Q: What does DFT (LDA) give for Sc3GaO (Pm-3m)?
A: The density of states within about 0.2 eV of the Fermi level is 0.600 states/eV per atom.

Q: What does DFT (LDA) give for IBr (Cmcm)?
A: The calculated band gap is 1.34 eV.

Q: What does BLYP give for ZrAgAl (P-6m2) (uniaxial [0001] strain of +1.5%)?
A: The density of states within about 0.2 eV of the Fermi level is 0.724 states/eV per atom, the mean Fermi velocity is 3.373 10⁵ m/s, the energy relative to the unstrained cell is 0.921 meV/atom and the uniaxial stress, positive in tension is 1.057 GPa.

Task: estimate the DFT-HSE06 result for Ru5Ni (P-6m2) (uniaxial [1-100] strain of +2.4%).
Answer: volume 13.0 Å³ per atom

Task: estimate the r2SCAN+SOC result for Ba2Ag6AlGa3 (P-6m2) (remark: doubtful).
Answer: density of states within about 0.4 eV of the Fermi level 0.484 states/eV per atom

Task: estimate the BEEF-vdW result for chalcostibite CuSbS2.
Answer: volume 22.0 Å³ per atom
As measured, CuSbS2 (Pnma) has a volume of 20.70 Å³/atom (diffraction).

Task: estimate the BLYP result for CaCuGa6 (P4/mmm).
Answer: density of states within about 0.2 eV of the Fermi level 0.207 states/eV per atom

Task: estimate the r2SCAN+D3(BJ) result for Ta2NbS6 (Cm).
Answer: volume 19.4 Å³ per atom

Task: estimate the DFT-r2SCAN result for MgZr3Pt2AgAl2 (Amm2).
Answer: density of states within about 0.2 eV of the Fermi level 0.351 states/eV per atom

Task: estimate the SCAN+rVV10 result for LuNi2B2C (I4/mmm) (uniaxial [001] strain of +1.5%).
Answer: volume 10.3 Å³ per atom

Q: What does DFT-r2SCAN give for In2AlAsSb2 (I-4m2) (remark: without LO-TO splitting)?
A: The top optical phonon is 321 cm⁻¹.

Q: What does DFT-HSE06 give for AgYSn2 (P4/mmm)?
A: The energy of formation is -0.49 eV per atom.

Task: estimate the DFT-r2SCAN result for AlPOSe3 (P1).
Answer: lattice constant a 5.503 Å, lattice constant b 5.860 Å, lattice constant c 5.915 Å, density 3.541 g/cm³, mean distance to the nearest neighbour 1.920 Å and mean distance from Se to its 2 nearest neighbours 2.306 Å

Task: estimate the vdW-DF3-opt2 result for ScZrRuAu (P4mm) (lattice parameters set to ScZrRuRh values) (remark: doubtful).
Answer: mean Fermi velocity 4.101 10⁵ m/s

Task: estimate the DFT-PBEsol result for Nb4AuC2S (P-6m2).
Answer: volume 14.0 Å³ per atom

Task: estimate the GLLB-SC result for Cs2TlVSe4 (I-42m) (uniaxial [110] strain of -1.5%).
Answer: calculated band gap 2.79 eV

Task: estimate the PET-OMat-S (machine-learned potential) result for Al3PAsSb (C222).
Answer: bulk modulus 64 GPa

Task: estimate the DFT-PBEsol result for GaBNP (P3m1) (under biaxial strain of -2.4% in the (0001) plane).
Answer: calculated band gap 0.45 eV

Task: estimate the DFT-PBEsol result for AgZnAsS4 (I-4) (remark: without LO-TO splitting).
Answer: top optical phonon 382 cm⁻¹

Task: estimate the MS-PBEl result for Zr3Au (P4/mmm).
Answer: density of states within about 0.2 eV of the Fermi level 0.751 states/eV per atom and mean Fermi velocity 2.956 10⁵ m/s

Task: estimate the DFT-r2SCAN result for MgAl4As4Se (R3m).
Answer: lowest optical phonon at the zone centre (negative if imaginary) 42.98 cm⁻¹, mean electronic relative permittivity 7.391, long-wavelength refractive index (mean over directions) 2.719 and birefringence (extraordinary less ordinary index) -0.063

Task: estimate the DFT (LDA) result for As2S2Se (R3m).
Answer: volume 20.0 Å³ per atom

Task: estimate the DFT-PBEsol result for SrAu2Al3 (P6/mmm).
Answer: density of states within about 0.2 eV of the Fermi level 0.340 states/eV per atom, shear modulus (Hill average) 47.37 GPa, Young's modulus (Hill average) 120.8 GPa, elastic constant C11 134.7 GPa, elastic constant C12 49.97 GPa and elastic constant C13 63.50 GPa

Task: estimate the DFT-PBEsol result for CaMg2Ag3 (P4/mmm).
Answer: lowest optical phonon at the zone centre (negative if imaginary) 70.02 cm⁻¹